Simulation summary

With r²SCAN+D3(BJ)-ATM, we obtain for rutile HfO2 (P42/mnm) a polycrystalline shear modulus in the Voigt-Reuss-Hill approximation of 108.7 GPa, a Hill-averaged Young's modulus of 281.8 GPa, a c11 of 286.9 GPa, a c12 of 203.7 GPa and a c13 of 156.0 GPa. In experiments on HfO2 (P21/c), the shear modulus is 109.2 GPa (powder, sonic resonance at room temperature). In experiments on HfO2 (monoclinic, P21/c), the Young's modulus is 246 GPa (ceramic, 298 K).

With MACE-MPA-0 (machine-learned potential), we obtain for Hf1 O8 Ta3 (Cmmm, orthorhombic) a polycrystalline shear modulus in the Voigt-Reuss-Hill approximation of 74.27 GPa and a Hill-averaged Young's modulus of 205.7 GPa.

With EAM (force field), we obtain for Fe3Pt2Ni3 (P4mm) a polycrystalline shear modulus in the Voigt-Reuss-Hill approximation of 48.92 GPa, a Hill-averaged Young's modulus of 134.8 GPa, a c11 of 217.8 GPa, a c12 of 163.8 GPa, a c13 of 174.4 GPa and a c33 of 195.0 GPa.

Calculations on zinc blende ZnO with Tersoff (force field) yield a polycrystalline shear modulus in the Voigt-Reuss-Hill approximation of 47.04 GPa, a Hill-averaged Young's modulus of 127.4 GPa and a ΔE relative to the WZ phase of 0.00 meV per atom. In the lab, ZnO (P63mc) shows a shear modulus of 45.6 GPa (ceramic, pore-free) and a Young's modulus of 119 GPa (ceramic, 298 K, 0.5% porosity).

With MACE-MPA-0 (machine-learned potential), we obtain for Ti4TaC5 (I4/mmm) a polycrystalline shear modulus in the Voigt-Reuss-Hill approximation of 214.2 GPa, a Hill-averaged Young's modulus of 516.1 GPa, a c11 of 565.8 GPa, a c12 of 189.3 GPa, a c13 of 119.1 GPa and a c33 of 634.7 GPa.

Calculations on Mg7 Ti1 (Fm-3m, cubic) with MACE-MPA-0 (machine-learned potential) yield a polycrystalline shear modulus in the Voigt-Reuss-Hill approximation of 17.87 GPa, a Hill-averaged Young's modulus of 46.97 GPa, a c11 of 51.41 GPa, a c12 of 37.54 GPa, a c44 of 32.97 GPa and an isotropic Poisson ratio (VRH) of 0.314.

With MACE-MPA-0 (machine-learned potential), we obtain for ScCuOSe (Pmm2) a polycrystalline shear modulus in the Voigt-Reuss-Hill approximation of 42.03 GPa, a Hill-averaged Young's modulus of 107.8 GPa, an isotropic Poisson ratio (VRH) of 0.283, a polycrystalline longitudinal sound velocity of 5.164 km/s, a transverse sound velocity v_t of the polycrystalline aggregate of 2.842 km/s and a Debye characteristic temperature from elastic data of 372.4 K.

Calculations on ordered LiTa0.5Nb0.5O3 (Pmm2, orthorhombic) with DFT-PBEsol yield a polycrystalline shear modulus in the Voigt-Reuss-Hill approximation of 70.32 GPa, a Hill-averaged Young's modulus of 181.1 GPa, an isotropic Poisson ratio (VRH) of 0.288, a polycrystalline longitudinal sound velocity of 6.761 km/s and a transverse sound velocity v_t of the polycrystalline aggregate of 3.690 km/s.

With DFT-PBEsol, we obtain for LiBiO3 (R-3c) a polycrystalline shear modulus in the Voigt-Reuss-Hill approximation of 64.24 GPa, a Hill-averaged Young's modulus of 162.7 GPa, a c11 of 206.3 GPa, a c12 of 76.16 GPa and a c13 of 79.12 GPa.

With MEAM (force field), we obtain for AlN (Fm-3m) (at 10 GPa) a polycrystalline shear modulus in the Voigt-Reuss-Hill approximation of 249.6 GPa, a Hill-averaged Young's modulus of 597.1 GPa and a H − H_WZ of -47.38 meV per atom. When AlN (P63mc) at ambient pressure is measured, the shear modulus is 130.8 GPa. When AlN (wurtzite, P63mc) at ambient pressure is measured, the Young's modulus is 300 GPa (ceramic).

With DFT-PBE, we obtain for Cd2HgS3 (Imm2) a polycrystalline shear modulus in the Voigt-Reuss-Hill approximation of 16.78 GPa, a Hill-averaged Young's modulus of 45.49 GPa, an isotropic Poisson ratio (VRH) of 0.356, a polycrystalline longitudinal sound velocity of 3.702 km/s and a transverse sound velocity v_t of the polycrystalline aggregate of 1.752 km/s.

With DFT-PBE, we obtain for Al1 In2 N3 (I-4m2, tetragonal) (lattice fixed to that of Ga2AlN3) a polycrystalline shear modulus in the Voigt-Reuss-Hill approximation of 36.33 GPa, a Hill-averaged Young's modulus of 105.1 GPa, a c11 of 425.2 GPa, a c12 of 243.9 GPa and a c13 of 316.1 GPa.